Calculated properties

InGa7P8 (P3m1), (0001) in-plane biaxial strain of +2%
functional: PET-OMat-S (machine-learned potential)
volume: 22.3 A^3/atom

Ga2AlP3 (P3m1), +2.4% biaxial strain in (0001), no Poisson relaxation
functional: MACE-MPA-0+D3(BJ) (machine-learned potential)
strain energy per atom: 15.21 meV/atom
average in-plane stress (tensile positive): 4.788 GPa

B1 CaSe, -1.2% strain applied along the [111] axis
functional: PET-MAD-S 1.6 (machine-learned potential)
strain energy per atom: 0.876 meV/atom
axial stress under uniaxial loading (tensile positive): -0.868 GPa

Y3ScCu4 (Im-3m)
functional: PET-OMat-S (machine-learned potential)
volume: 20.0 A^3/atom

Zn2BiNbN4 (Pm), +1.5% biaxial strain in (010), no Poisson relaxation
functional: DFT (PBEsol)
strain energy per atom: 4.705 meV/atom
average in-plane stress (tensile positive): 3.996 GPa

CuTe, atomically thin sheet, isotropic in-plane strain of +3%
functional: DFT (PBE)
vacuum work function: 4.75 eV

2H-WSe2, (0001) in-plane biaxial strain of -1.6%
functional: GW (G0W0 from PBE)
calculated band-gap energy: 1.19 eV
measured: unstrained WSe2 (P63/mmc): band gap = 1.21 eV (indirect, bulk)

NiTi2S2Se2 (Cm), -1% strain applied along the [100] axis
functional: GFN1-xTB (tight binding)
remark: doubtful: it relaxed to a cell whose proportions differ from the given one's by over 8%
volume: 17.6 A^3/atom

ferroelectric LiNbO3 (R3c)
functional: HSE06@PBE
calculated minimum vertical band gap: 5.496 eV
measured: smallest direct gap = 3.8 eV (single crystal, optical absorption)

La3FeAl2O9 (P4/mmm), +2% uniaxial strain along [001], other dimensions held
functional: DFT (PBEsol)
net spin moment: 0.17 Bohr magnetons per atom

ScGe2SbTe5 (P3m1), (0001) in-plane biaxial strain of -3%
functional: rev-vdW-DF2
a: 4.087 angstrom
c lattice constant: 17.47 angstrom
density ρ: 6.240 g/cm3
mean nearest-neighbour distance: 2.901 angstrom
smallest first-neighbour distance of tellurium: 2.862 angstrom
maximum distance from Te to its first-shell neighbors: 3.254 angstrom

TlNiO3 (R3c)
functional: DFT-LDA
calculated band-gap energy: 0.00 eV

Pb3GeSSe7, atomically thin sheet
functional: PW91
vacuum work function: 5.96 eV

LiPbAs (P4_2/mmc)
functional: PET-MAD-S 1.6 (machine-learned potential)
volume: 28.1 A^3/atom

MgCdW2O8 (P2), uniaxial ε_[001] = +3.6%, ε_⊥ = 0
functional: DFT (PBEsol)
remark: doubtful
harmonic average of the effective mass of holes over crystal directions: 1.750 m_0

HfTaMoC3 (P-3m1), 20 GPa
functional: SCAN
D(E) averaged from about 0.4 eV below to about 0.4 eV above E_F: 0.314 states/eV per atom

SnSi5Ge6 (P-4m2), +1.12% shear strain between [110] and [001]
functional: GLLB-SC
harmonic average of the effective mass of holes over crystal directions: 0.126 m_0

In4AlP2As3 (I-4m2)
functional: PET-OMat-S (machine-learned potential)
volume: 27.0 A^3/atom

rock-salt HfN (Fm-3m), +3% biaxial strain in the (001) plane
functional: DFT (PBE)
volume: 12.3 A^3/atom
measured: unstrained HfN (Fm-3m): volume = 11.53 Å³/atom (diffraction)

ScInN2 (R-3m), (0001) in-plane biaxial strain of -2.4%
functional: DFT-LDA
volume: 11.3 A^3/atom

FeNiS4 (P2/m), +1% strain applied along the [100] axis
functional: DFT (PBE)
D(E) averaged from about 0.2 eV below to about 0.2 eV above E_F: 0.547 states/eV per atom

BaFe2HfO6 (P4/mmm), on the lattice of BaAl2HfO6
functional: DFT-LDA
remark: doubtful
net spin moment: 0.41 Bohr magnetons per atom

B2 ZrIr
functional: r2SCAN meta-GGA
volume: 17.9 A^3/atom
measured: volume = 18.26 Å³/atom (diffraction)

GeSi3O8 (P3), uniaxial ε_[0001] = +1.6%, ε_⊥ = 0
functional: DFT (PBEsol)
calculated minimum vertical band gap: 4.684 eV

Ga4N3Sb (P3m1)
functional: DFT-LDA
calculated band-gap energy: 0.00 eV

Mn (I4/mmm), 6 GPa
functional: DFT (PBEsol)
remark: doubtful
enthalpy relative to the bcc phase: -84.87 meV/atom

zinc blende BP (F-43m)
functional: DFT (PBE)
remark: without LO-TO splitting
highest Γ-point phonon frequency: 799 cm-1
measured: highest zone-centre phonon = 794 cm⁻¹ (zinc blende, 300 K, Raman scattering)

PbSiO3 (Pm-3m)
functional: HSE06@PBE
calculated minimum vertical band gap: 4.275 eV

W2MoGe3Si3 (Cm), +1.5% strain applied along the [001] axis
functional: DFT (PBE)
volume: 14.7 A^3/atom

Pb2TiTaO6 (P4/mmm), -0.8% strain applied along the [110] axis
functional: DFT (PBEsol)
remark: doubtful
largest atomic spin magnetic moment: 0.000 Bohr magnetons

B2 CdY
functional: PBEsol+SOC
D(E) averaged from about 0.2 eV below to about 0.2 eV above E_F: 1.128 states/eV per atom
average Fermi velocity: 3.110 10⁵ m/s

BaSrF2Cl2 (Imma), +1% strain applied along the [010] axis
functional: DFT (PBE)
volume: 22.4 A^3/atom